Calculated properties

DFT-PBE gives BAlP2 [P-4m2, tetragonal] a shear modulus (Hill average) of 75.71 GPa, a Young's modulus (Hill average) of 184.7 GPa, an elastic constant C11 of 216.3 GPa, an elastic constant C12 of 29.12 GPa and an elastic constant C13 of 68.54 GPa.
PET-OMat-S (machine-learned potential) predicts that TaHf3C4 [R-3m, rhombohedral] has a shear modulus (Hill average) of 183.2 GPa, a Young's modulus (Hill average) of 441.4 GPa, an elastic constant C11 of 486.7 GPa, an elastic constant C12 of 122.6 GPa, an elastic constant C13 of 138.7 GPa and an elastic constant C33 of 465.5 GPa.
In the lab, InP (F-43m) shows a shear modulus of 33 GPa. In the lab, InP (zincblende, F-43m) shows a Young's modulus of 92 GPa (single crystal, 300 K, any direction within (111) plane, derived from measured elastic constants, ultrasound velocity). DFT-PBEsol predicts that wurtzite InP has a shear modulus (Hill average) of 31.82 GPa, a Young's modulus (Hill average) of 82.40 GPa, an elastic constant C11 of 113.0 GPa, an elastic constant C12 of 49.29 GPa and an elastic constant C13 of 36.89 GPa.
PET-OMat-S (machine-learned potential) predicts that CuCo [C2/m, monoclinic] (C2/m order) has a shear modulus (Hill average) of 68.09 GPa, a Young's modulus (Hill average) of 179.8 GPa, a highest zone-centre vibration of the computed cell of 272.7 cm⁻¹, an energy relative to the Cm order of -0.015 meV/atom, a Poisson's ratio (Hill average) of 0.320 and a longitudinal speed of sound in a polycrystal of 5.358 km/s.
PET-OMat-S (machine-learned potential) gives TiCuAl [I4mm] (on the lattice of NiCuAl) a shear modulus (Hill average) of 69.98 GPa, a Young's modulus (Hill average) of 192.6 GPa, an elastic constant C11 of 276.8 GPa, an elastic constant C12 of 236.2 GPa, an elastic constant C13 of 243.4 GPa and an elastic constant C33 of 366.4 GPa.
In the lab, Ag (Fm-3m) shows a shear modulus of 29 GPa (polycrystal, cast block, average over directions, torsion), a Young's modulus of 76 GPa (fcc), a C11 of 122 GPa (cubic, single crystal, 298 K, adiabatic), a C12 of 93.7 GPa (single crystal, 298 K), a C44 of 45.3 GPa (single crystal, 298 K) and a Poisson's ratio of 0.37 (polycrystal, 295 K). GFN1-xTB (tight binding) gives Ag [Fm-3m] a shear modulus (Hill average) of 23.56 GPa, a Young's modulus (Hill average) of 66.05 GPa, an elastic constant C11 of 132.0 GPa, an elastic constant C12 of 102.4 GPa, an elastic constant C44 of 32.13 GPa and a Poisson's ratio (Hill average) of 0.402.
MACE-MPA-0 (machine-learned potential) predicts that CdMnSSe [R3m] (remark: not the ground state) has a shear modulus (Hill average) of 25.21 GPa, a Young's modulus (Hill average) of 67.13 GPa, an elastic constant C11 of 101.7 GPa, an elastic constant C12 of 48.19 GPa, an elastic constant C13 of 49.73 GPa and an elastic constant C33 of 99.21 GPa.
DFT-PBEsol gives Cu2LiNaSe2 [P4mm, tetragonal] a shear modulus (Hill average) of 18.66 GPa, a Young's modulus (Hill average) of 47.92 GPa, an elastic constant C11 of 103.2 GPa, an elastic constant C12 of 11.92 GPa and an elastic constant C13 of 26.78 GPa.
SevenNet-l3i5 (machine-learned potential) predicts that NiRu2Pd3Si3 [Pm, monoclinic] has a shear modulus (Hill average) of 49.43 GPa, a Young's modulus (Hill average) of 137.8 GPa, a Poisson's ratio (Hill average) of 0.394, a longitudinal speed of sound in a polycrystal of 5.630 km/s, a transverse speed of sound in a polycrystal of 2.352 km/s and an elastic Debye temperature of 330.9 K.
MACE-MPA-0 (machine-learned potential) gives InGe [F-43m, cubic] a shear modulus (Hill average) of 12.82 GPa, a Young's modulus (Hill average) of 33.87 GPa, an elastic constant C11 of 39.58 GPa, an elastic constant C12 of 27.43 GPa and an elastic constant C44 of 21.04 GPa.
PET-OMat-S (machine-learned potential) predicts that NbTaAs2 [Imm2, orthorhombic] has a shear modulus (Hill average) of 90.52 GPa, a Young's modulus (Hill average) of 230.3 GPa, a Poisson's ratio (Hill average) of 0.272, a longitudinal speed of sound in a polycrystal of 5.400 km/s, a transverse speed of sound in a polycrystal of 3.022 km/s and an elastic Debye temperature of 384.0 K.
PET-OMAD-S (machine-learned potential) predicts that Nb3TaN4 [P-6m2, hexagonal] has a shear modulus (Hill average) of 190.3 GPa, a Young's modulus (Hill average) of 471.6 GPa, an elastic constant C11 of 527.0 GPa, an elastic constant C12 of 175.5 GPa, an elastic constant C13 of 158.1 GPa and an elastic constant C33 of 687.3 GPa.
PET-OMat-S (machine-learned potential) gives WSnLi2O6 [R3, rhombohedral] a shear modulus (Hill average) of 88.13 GPa, a Young's modulus (Hill average) of 215.5 GPa, an elastic constant C11 of 233.8 GPa, an elastic constant C12 of 52.30 GPa, an elastic constant C13 of 88.36 GPa and an elastic constant C33 of 244.6 GPa.
MACE-MPA-0 (machine-learned potential) predicts that Ga2AlScN4 [R3m, rhombohedral] has a shear modulus (Hill average) of 116.6 GPa, a Young's modulus (Hill average) of 296.8 GPa, an elastic constant C11 of 422.9 GPa, an elastic constant C12 of 139.5 GPa, an elastic constant C13 of 96.08 GPa and an elastic constant C33 of 449.9 GPa.
PET-OMat-S (machine-learned potential) predicts that CoSrSO2 [P4/mmm, tetragonal] has a shear modulus (Hill average) of 21.14 GPa, a Young's modulus (Hill average) of 58.59 GPa, an elastic constant C11 of 134.2 GPa, an elastic constant C12 of 130.5 GPa, an elastic constant C13 of 35.20 GPa and an elastic constant C33 of 127.6 GPa.
Experiment gives AgCl (Fm-3m) a shear modulus of 7.1 GPa, a Young's modulus of 20 GPa, a C11 of 59.6 GPa (single crystal), a C12 of 36 GPa (NaCl structure) and a C44 of 6.22 GPa (cubic, single crystal, 298 K). DFT-PBEsol gives B1 AgCl a shear modulus (Hill average) of 7.73 GPa, a Young's modulus (Hill average) of 22.19 GPa, an elastic constant C11 of 77.86 GPa, an elastic constant C12 of 46.68 GPa and an elastic constant C44 of 4.63 GPa.